Computed values

Within MN15-L, Al<sub>3</sub>Ga<sub>2</sub>NP<sub>4</sub> [R3m, #160] is found to have a computed electronic band gap of 1.0 eV.
LaLi<sub>2</sub>SSbTe<sub>3</sub> [Pm, #6] was studied in GW (G0W0@r²SCAN), where its computed smallest direct gap equals 2.040 eV.
ordered Si<sub>0.5</sub>Ge<sub>0.4</sub>Sn<sub>0.1</sub> [Imm2, #44] was studied in DFT-HSE06, where its computed electronic band gap equals 0.6 eV.
GeSe<sub>3</sub>Zn [R-3, #148] was studied in N12-SX, where its computed electronic band gap equals 0.7 eV.
Within r²SCAN+rVV10, MoSnTe<sub>4</sub> [Cmc2<sub>1</sub>, #36] is found to have a mass density of 6.804 g/cc, an average distance from each atom to its closest neighbor of 2.857 Å, a unit-cell parameter a of 3.953 Å, a b-axis lattice constant of 15.99 Å, a c-axis lattice parameter of 11.20 Å and a ⟨d⟩ from the Mo site to its 8 NNs of 2.872 Å.
HgCdSeTe [P-4m2] was studied in PET-OMat-S (machine-learned potential), where its cell volume per atom equals 33 Å3/atom.
Ca5In4Al [P4/mmm] was studied in DFT (LDA), where its electronic density of states near the Fermi level (within about 0.2 eV) equals 0.468 states/eV per atom.
Within mBEEF, PbSeS [P4/mbm] is found to have a cell volume per atom of 26 Å3/atom.
Within PET-MAD-S 1.6 (machine-learned potential), CdPdY [P-62m, #189] is found to have a modulus of rigidity (Hill average) of 24.17 GPa, a VRH-averaged elastic modulus E of 65.70 GPa, an elastic constant C<sub>11</sub> of 108.7 GPa, an elastic constant C<sub>12</sub> of 65.35 GPa, an elastic constant C<sub>13</sub> of 68.13 GPa and an elastic constant C<sub>33</sub> of 84.18 GPa.
ErZn5 [P6/mmm] was studied in BEEF-vdW, where its magnetic moment per atom equals 0.4 Bohr magnetons per atom.
Within rMS-RPBEl, CTi [P6<sub>3</sub>/mmc, #194] (at 4 GPa) is found to have a cell volume per atom of 11 Å3/atom. In experiments on CTi (Fm-3m) at ambient pressure, the volume is 10.13 Å³/atom (diffraction).
Within r²SCAN+D3(BJ), Bi4SeSTe4 [Pm] is found to have a cell volume per atom of 33 Å3/atom.
Within HSE06+D3, C22F14 [C2/m] (at 8 GPa) is found to have a longest C–X distance (X = first-shell neighbor) of 1.393 Å and a relative volume change of -22.16 %.
Within DSH, C32H16B2Co2O8 [P-1] (+3.6% uniaxial strain along [100], other dimensions held) is found to have a computed smallest direct gap of 4.396 eV.
CuFSeSr [P4/nmm, #129] was studied in PET-MAD-S 1.6 (machine-learned potential), where its modulus of rigidity (Hill average) equals 31.21 GPa, its VRH-averaged elastic modulus E equals 80.83 GPa, its elastic constant C<sub>11</sub> equals 127.0 GPa, its elastic constant C<sub>12</sub> equals 31.11 GPa, its elastic constant C<sub>13</sub> equals 49.05 GPa and its elastic constant C<sub>33</sub> equals 83.78 GPa.
Within AM05, HfO [I41md] is found to have an electronic density of states near the Fermi level (within about 0.2 eV) of 0.202 states/eV per atom and an average Fermi velocity of 2.348 10⁵ m/s.
RaMgBiH [P3m1] was studied in DFT-r2SCAN, where its electron effective mass m* equals 0.22 mₑ.
Al<sub>2</sub>Ga<sub>2</sub>NP<sub>3</sub> [P3m1, #156] was studied in DFT-PBEsol, where its bulk elastic modulus equals 98 GPa.
Pt<sub>4</sub>STe<sub>9</sub>Zr [Cm, #8] (with the lattice vectors of Hf<sub>4</sub>ZrSTe<sub>9</sub>) was studied in rVV10, where its electronic density of states near the Fermi level (within about 0.4 eV) equals 0.308 states/eV per atom.
RuPtCuAl3 [#25] was studied in PET-OMat-S (machine-learned potential), where its cell volume per atom equals 17 Å3/atom.
BaAg2SnSe3Te [P1] (-3% biaxial strain in the (001) plane) was studied in DFT-r2SCAN, where its longest Te–X distance (X = first-shell neighbor) equals 3.029 Å and its out-of-plane strain ε<sub>⊥</sub> for the (001) orientation equals 2.214 %.
Al<sub>5</sub>Sb<sub>3</sub>Se<sub>3</sub> [Pmm2, #25] was studied in DFT-r2SCAN, where its formation energy from the elements equals -0.6 eV atom⁻¹.
CoNiO3 [R-3] was studied in DFT-r2SCAN, where its unit-cell parameter a equals 4.807 Å, its c-axis lattice parameter equals 13.11 Å, its mass density equals 6.289 g/cc and its average distance from each atom to its closest neighbor equals 1.882 Å.
Within r²SCAN+D3(BJ)-ATM, AlB<sub>2</sub> [P6/mmm, #191] is found to have a cell volume per atom of 8 Å3/atom.